DFT results

SnGeO2S2 in Cmmm, at 12 GPa
functional: PBE
volume per atom: 14.5 Å³/atom

Cd4Se3Te in P3m1, +2.4% biaxial strain in the (0001) plane
functional: PBE
volume per atom: 32.3 Å³/atom

Ca2SrTi3O9 in Amm2, -4.5% uniaxial strain along [100]
functional: PET-MAD-S 1.6 (machine-learned potential)
volume per atom: 11.6 Å³/atom

Co6IrNi in P-6m2
functional: r2SCAN
volume per atom: 11.2 Å³/atom

thallium fluoride in F-43m
functional: PBE
volume per atom: 29.0 Å³/atom
experiment: TlF (Pma2): volume = 20.52 Å³/atom (diffraction)

klockmannite copper(II) selenide
functional: LDA
volume per atom: 18.7 Å³/atom
experiment: volume = 19.31 Å³/atom (diffraction)

CuPt-ordered Ga2PAs in R3m
functional: GFN1-xTB (tight binding)
volume per atom: 23.2 Å³/atom

Mo6CaS8 in R-3, +1.6% uniaxial strain along [0001]
functional: GFN1-xTB (tight binding)
volume per atom: 17.8 Å³/atom

WTi2VO8 in Cmm2
functional: PBEsol
volume per atom: 10.5 Å³/atom

FeCo3 in P-6m2
functional: MEAM (force field)
volume per atom: 11.2 Å³/atom

TiPN3 in Amm2
functional: PBEsol
volume per atom: 12.7 Å³/atom

NaGe3P3 in Pmc2_1, -2% biaxial strain in the (001) plane
functional: PET-OMat-S+D3(BJ) (machine-learned potential)
volume per atom: 21.2 Å³/atom
experiment: unstrained NaGe3P3 (Pmc21): volume = 22.51 Å³/atom (93 K, diffraction)

ScInAl4N6 in Cm, -1.5% biaxial strain in the (010) plane
functional: PBEsol
volume per atom: 11.5 Å³/atom

HfWS4 in Pc
functional: PET-MAD-S 1.6 (machine-learned potential)
volume per atom: 18.9 Å³/atom

Ba3ZrHf2O9 in Cmmm
functional: vdW-DF-cx
volume per atom: 14.6 Å³/atom

LiAlSn2P4 in I-4, at 1.5 GPa
functional: PET-OMat-S (machine-learned potential)
volume per atom: 22.8 Å³/atom

InGa2AlSe6 in R3
functional: PBE
volume per atom: 23.1 Å³/atom

SrCaCu2Se4 in P4/mmm
functional: MACE-MPA-0 (machine-learned potential)
volume per atom: 24.3 Å³/atom

Ga in R-3m
functional: PET-OMAD-S (machine-learned potential)
volume per atom: 21.4 Å³/atom
experiment: Ga (Cmcm): volume = 18.68 Å³/atom (257 K, diffraction)

MgZnGa4O8 in F-43m
functional: SevenNet-0+D3(BJ) (machine-learned potential)
volume per atom: 10.6 Å³/atom

Ni2GeSi in Pmc2_1, -3.6% uniaxial strain along [100]
functional: PET-OMat-S (machine-learned potential)
volume per atom: 12.8 Å³/atom

Sn4S7Se in Pm
functional: PBE+D3(BJ)
volume per atom: 22.9 Å³/atom

manganese sulfide in R-3m
functional: r2SCAN
volume per atom: 17.2 Å³/atom
experiment: MnS (F-43m): volume = 21.95 Å³/atom (diffraction)

SiO2 in Pna21, -1.5% biaxial strain in the (001) plane
functional: vdW-DF2
volume per atom: 13.7 Å³/atom
experiment: unstrained SiO2 (P3221): volume = 12.57 Å³/atom (diffraction)